Computed values

At the r²SCAN+D3(BJ) level, a sheet of GaAlIn2Se2Te2 [Pm] (2-layer) (remark: doubtful) shows an ionization potential of 5.98 eV. At the PBE+D3(BJ) level, a (0001) slab of A-type lutetium oxide [P-3m1] (film thickness 5.7 Å) shows an ionization potential of 6.48 eV. At the HSE06@PBE level, a (010) slab of Sn2GeSiO8 [Cmm2] (film thickness 9.6 Å) shows an ionization potential of 8.50 eV. At the PBE0@PBE level, the (11-20) surface of GaAl3O6 [R-3] (9.7 Å film) shows an ionization potential of 9.15 eV. At the LDA+SOC level, a sheet of NbTaSe2S2I4 shows an ionization potential of 5.23 eV. At the r²SCAN+D3(BJ) level, a sheet of Sb2Se2Te [R3m] (1-layer) (remark: doubtful) shows an ionization potential of 5.60 eV. At the PBEsol+D3(BJ) level, a sheet of LiO4I [I41/a] (1-layer) shows an ionization potential of 8.42 eV. At the PBEsol level, the (100) surface of InGa2Al2As5 [I-4m2] (4.1 Å film) shows an ionization potential of 5.19 eV. According to PBE+D3(BJ), a (001) slab of LiSbS2 [C2/c] (film thickness 5.5 Å) has an ionization potential of 4.63 eV. At the PBE+rVV10L level, a (0001) slab of ilmenite-type magnesium metagermanate (film thickness 18.3 Å) shows an ionization potential of 5.83 eV. At the HSE06@PBE level, the (010) surface of In2GaAlN4 [Cm] (6.7 Å film) shows an ionization potential of 6.20 eV. At the PBE+D3(BJ) level, a sheet of β-H2CdO2 (3-layer) shows an ionization potential of 4.32 eV. According to r²SCAN, a (110) slab of zinc-blende cadmium telluride (film thickness 11.3 Å) has an ionization potential of 5.52 eV. In experiments on it, the ionisation energy is 5.8 eV ((110) face). According to r²SCAN, a (11-20) slab of Ga2CO [R3m] (film thickness 9.9 Å) (remark: doubtful: the cells may differ in a second way, such as a distortion that only some of them made, so their differences needn't come from the stated change) has an ionization potential of 4.58 eV. At the HSEsol level, a sheet of BiSbSe3 [R3m] (2-layer) (remark: doubtful) shows an ionization potential of 5.65 eV. At the PBE level, a (11-20) slab of ordered Sc0.5In0.5N [R-3m] (film thickness 9.9 Å) shows an ionization potential of 4.25 eV. According to HSE06, a (11-20) slab of CaKCO3F [P-6m2] (film thickness 10.3 Å) has an ionization potential of 6.98 eV. According to PBE, a (001) slab of α-cristobalite silica [P41212] (film thickness 8.8 Å) has an ionization potential of 8.05 eV. Measurements on SiO2 (amorphous) find an ionisation energy of 9.4 eV. At the rev-vdW-DF2 level, a sheet of MoSSe [C2/m] (1-layer) shows an ionization potential of 5.77 eV. At the PBE+D3(BJ) level, a sheet of WSTe [R3m] (1-layer) (remark: doubtful) shows an ionization potential of 4.34 eV. According to PW91, a (11-20) slab of AlGaO3 [R-3] (film thickness 7.3 Å) has an ionization potential of 7.15 eV. According to HSE06@PBE, the (100) surface of Sb2BiBrI2 [P21] (8.7 Å film) has an ionization potential of 5.81 eV. According to LDA, the (110) surface of zinc-blende InSb [F-43m] (9.1 Å film) has an ionization potential of 4.74 eV. In the lab, it shows an ionisation energy of 4.77 eV (single crystal, (110) face, 300 K, p-type, 5e14 cm-3, photoelectric emission). According to revPBE, a (110) film of KCl (potassium chloride) (around 11 angstroms thick, outermost potassium swapped out for sodium) has an ionization potential of 5.85 eV. According to PBE+D3(BJ), a sheet of Bi2Te3 (bismuth telluride) [R-3m] (2-layer) has an ionization potential of 4.97 eV. As measured, Bi2Te3 (R-3m) has an ionisation energy of 5.3 eV (photoemission threshold). At the AM05 level, a sheet of In4Se2TeS (remark: doubtful) shows an ionization potential of 5.70 eV. At the HSE06@PBE level, a (111) film of CaF2 (calcium fluoride) (around 13 angstroms thick, outermost fluorine swapped out for chlorine) shows an ionization potential of 9.60 eV. At the r²SCAN level, a (100) slab of LaAgOS (lanthanum silver oxysulfide) [P4/nmm] (film thickness 12.3 Å) shows an ionization potential of 4.09 eV. According to LDA, a sheet of 3R-molybdenum disulfide [R3m] (1-layer) has an ionization potential of 6.15 eV. In the lab, MoS2 (2H monolayer, P63/mmc) shows an ionisation energy of 6.02 eV (monolayer, UPS). According to PBEsol, a (110) slab of chalcopyrite copper indium diselenide [I-42d] (film thickness 4.1 Å) has an ionization potential of 5.35 eV. As measured, CuInSe2 (I-42d) has an ionisation energy of 5.65 eV (single crystal, (011) face, photoelectron spectroscopy). According to PBE, a (110) slab of ordered PbTe0.5S0.5 [P4/mmm] (film thickness 9.5 Å) has an ionization potential of 4.39 eV. At the PBEsol level, a (110) slab of tetragonal germanium disulfide [I-42d] (film thickness 5.9 Å) shows an ionization potential of 6.59 eV.